Computed values

cubic ordered NiSi<sub>0.5</sub>Ge<sub>0.5</sub> in Fm-3m, 8 GPa | DFT (PBEsol) | volume per atom 11.3 A^3/atom
tetragonal Si<sub>3</sub>CGe<sub>2</sub> in P-4m2 | r2SCAN meta-GGA | volume per atom 17.1 A^3/atom
triclinic C<sub>10</sub>H<sub>15</sub>N<sub>3</sub>O<sub>8</sub> in P1 | vdW-DF2 | volume per atom 8.9 A^3/atom [experiment: volume 8.78 Å³/atom (291 K, diffraction)]
tetragonal PdPt<sub>4</sub>Ni<sub>3</sub> in I4/mmm, +1.5% biaxial strain parallel to (110) | DFT (PBEsol) | DOS near E<sub>F</sub> (about ±0.2 eV) 1.526 states/eV per atom | spin polarization around the Fermi energy -37.31 % | maximum spin magnetic moment on a single atom 0.760 μB | strain energy 7.141 meV/atom | half-trace of the in-plane stress tensor (compression negative) 5.758 GPa
C2N2S in Pbca, +2% biaxial strain in the (100) plane | r2SCAN+D3(BJ)-ATM | strain energy 0.855 meV/atom | half-trace of the in-plane stress tensor (compression negative) 0.378 GPa
tetragonal USiS in P4/nmm | DFT (PBEsol) | volume per atom 18.0 A^3/atom [experiment: volume 19.59 Å³/atom (diffraction)]
rhombohedral Fe<sub>2</sub>Co<sub>2</sub>Sn in R-3m | PET-OMat-S (machine-learned potential) | G<sub>Hill</sub> 59.04 GPa | E<sub>Hill</sub> 156.8 GPa | c<sub>11</sub> 264.8 GPa | c<sub>12</sub> 103.1 GPa | c<sub>13</sub> 95.41 GPa | c<sub>33</sub> 248.0 GPa
monoclinic W<sub>3</sub>Ta<sub>2</sub>TiAl<sub>2</sub> in Pm | EAM (force field) | G<sub>Hill</sub> 74.94 GPa | E<sub>Hill</sub> 200.3 GPa | Poisson's ratio ν<sub>H</sub> in the Hill approximation 0.336 | longitudinal sound speed in the polycrystalline material 5.025 km/s | polycrystalline shear wave velocity 2.496 km/s | Debye temperature Θ<sub>D</sub> from the average sound velocity 321.1 K
hexagonal PuRu<sub>2</sub> in P6<sub>3</sub>/mmc | DFT-LDA | net magnetization 1.38 μB/atom
orthorhombic Hf<sub>3</sub>AlAs in Cmcm | mBEEF | DOS near E<sub>F</sub> (about ±0.2 eV) 0.609 states/eV per atom
monoclinic Mg<sub>2</sub>FeTaN<sub>4</sub> in P2/m | DFT (PBEsol) (remark: not the ground state) | DOS near E<sub>F</sub> (about ±0.4 eV) 0.419 states/eV per atom
trigonal Al<sub>3</sub>B<sub>5</sub>Sb<sub>5</sub>As<sub>3</sub> in P3m1 | PET-OMAD-S (machine-learned potential) | ΔE<sub>f</sub> 0.26 eV/atom
V2Se3 in R-3c | mBEEF | DOS near E<sub>F</sub> (about ±0.2 eV) 0.848 states/eV per atom
hexagonal ordered Hf<sub>0.25</sub>Zr<sub>0.75</sub>P in P-6m2 | PET-OMAD-S (machine-learned potential) | polycrystalline shear wave velocity 3.324 km/s | Debye temperature Θ<sub>D</sub> from the average sound velocity 420.7 K
cubic TiNbZn<sub>4</sub> in F-43m | DFT (PBEsol) (remark: without LO-TO splitting) | top zone-centre optical mode 341 cm⁻¹
NiAs-type IrSn in P63/mmc | SG4 | volume per atom 19.1 A^3/atom [experiment: volume 19.05 Å³/atom (diffraction)]